DFT results

| compound | symmetry | case | method | remark | result | measured |
|---|---|---|---|---|---|---|
| rhombohedral RbLiNb2O6 | R3 | - | WC | - | calculated smallest valence-to-conduction band gap at the same k-point 3.886 eV | - |
| orthorhombic Pb2SnSe3 | Immm | - | PET-MAD-S 1.6 (machine-learned potential) | - | V/N 29 Å³ per atom | - |
| ThCr2Si2-type LaCo2P2 | I4/mmm | ferromagnetic (100) planes stacked antiferromagnetically | AM05 | - | DOS within ~0.4 eV of EF 0.795 states/eV per atom; maximum local spin moment 0.000 μB; total energy with respect to the ferromagnetically initialised solution 0.02 meV per Co atom | LaCo2P2 (tetragonal, I4/mmm): ordered moment 0.4 μB (for Co) |
| W2SSe3 | - | two-dimensional (2D) nanosheet | WC | doubtful | EA 3.7 eV | - |
| rhombohedral Al5As3Sb2 | R3m | - | DFT-PBE | - | ρ 3.830 g cm⁻³; average distance from each atom to its closest neighbor 2.525 Å; lattice parameter along the a axis 4.195 Å; lattice constant c 51.47 Å; average distance from the Al site to its 4 nearest neighbors 2.572 Å | - |
| ZnO | - | +3% (0001) biaxial strain, out-of-plane dimension fixed | B3LYP | - | calculated bandgap 2.8 eV | unstrained ZnO (P63mc): band gap 3.37 eV (powder, 10 K, photoluminescence) |
| rhombohedral Hg5Zn3SSe7 | R3m | - | DFT-PBEsol | - | ρ 7.116 g cm⁻³; average distance from each atom to its closest neighbor 2.531 Å; lattice parameter along the a axis 4.174 Å; lattice constant c 82.77 Å; average distance from the Hg site to its 4 nearest neighbors 2.614 Å | - |
| cubic Li2PdIn | F-43m | uniaxially strained by +2% along [111] | revPBE | - | total density of states (TDOS) at EF 0.393 states/eV per atom; average Fermi velocity 8.543 10⁵ m/s; strain energy per atom 1.685 meV per atom; stress along the uniaxial loading direction (positive for tension) 1.681 GPa | - |
| orthorhombic GaVS4 | Cmmm | under 2.5 GPa | DFT-PBEsol | doubtful | DOS within ~0.2 eV of EF 0.405 states/eV per atom | - |
| MgZnCl4 | - | two-dimensional (2D) nanosheet | r2SCAN+D3(BJ) | doubtful: it includes the strain energy of another functional's geometry | E_form -1.7 eV/atom | - |
| antifluorite Li2Te | Fm-3m | - | DFT (r2SCAN) | - | lattice parameter along the a axis 6.500 Å; ρ 3.423 g cm⁻³; average distance from each atom to its closest neighbor 2.814 Å; minimum distance from Li to its nearest neighbors 2.814 Å; first-shell Li bond distance (max.) 2.814 Å | a = 6.5 Å (fluorite, X-ray diffraction), density 3.39 g/cm³ (fluorite, X-ray) |
| Bi5Sb3Te12 | Pm | - | DFT-PBEsol | - | V/N 33 Å³ per atom | - |
| hexagonal ScCd2 | P6/mmm | under 3 GPa | DFT (r2SCAN) | - | lattice parameter along the a axis 4.767 Å; ρ 7.205 g cm⁻³; average distance from each atom to its closest neighbor 2.888 Å; average distance from the Cd site to its 11 nearest neighbors 3.056 Å | - |
| Sc7InN8 | C2/m | - | DFT-PBE | - | hole effective mass (harmonic mean over directions) 0.413 m_0 | - |
| cubic TiZn2 | Fd-3m | initial space group Fd-3m | DFT (LDA) | doubtful: it includes the strain energy of another functional's geometry | E_form -0.2 eV/atom | - |
| monoclinic InGaO3 | C2/m | +4.5% biaxial strain in the (010) plane, other dimensions held | DFT-PBEsol | - | calculated smallest valence-to-conduction band gap at the same k-point 1.156 eV | unstrained InGaO3 (β-Ga2O3 type, C2/m): band gap 3.3 eV (approximate) |
| orthorhombic La3Sn7 | Cmmm | - | PBE+D3(BJ) | - | calculated bandgap 0.0 eV | - |
| tetragonal Na2Ag2SeTe | P4mm | - | PET-MAD-S 1.6 (machine-learned potential) | - | elastic constant C44 13.81 GPa; Poisson's ratio νH in the Hill approximation 0.316; vL (polycrystal) 3.153 km s⁻¹; transverse acoustic velocity vT in polycrystalline form 1.637 km s⁻¹; Debye temperature from elastic constants 189.7 K | - |
| trigonal MgCd3Zn4O8 | P3m1 | uniaxially strained by +0.5% along [0001] | DFT-PBE | - | strain energy per atom 0.130 meV per atom; stress along the uniaxial loading direction (positive for tension) 0.644 GPa | - |
| tetragonal SnWO5 | I4mm | - | r2SCAN+rVV10 | doubtful: it includes the strain energy of another functional's geometry | E_form -1.9 eV/atom | - |
| rhombohedral InGaPSb | R3m | under biaxial strain of -1.5% in the (0001) plane | B3LYP | - | calculated bandgap 0.0 eV | - |
| orthorhombic LaYHf2O7 | Imma | - | SevenNet-l3i5 (machine-learned potential) | - | K0 167 GPa | - |
| rhombohedral NaLiTa2O6 | R3 | uniaxially strained by -1.5% along [1-100] | DFT-PBEsol | doubtful | hole effective mass (harmonic mean over directions) 2.304 m_0 | - |
| hexagonal BaSrTi2S6 | P-6m2 | - | DFT-PBEsol | - | DOS within ~0.2 eV of EF 0.240 states/eV per atom | - |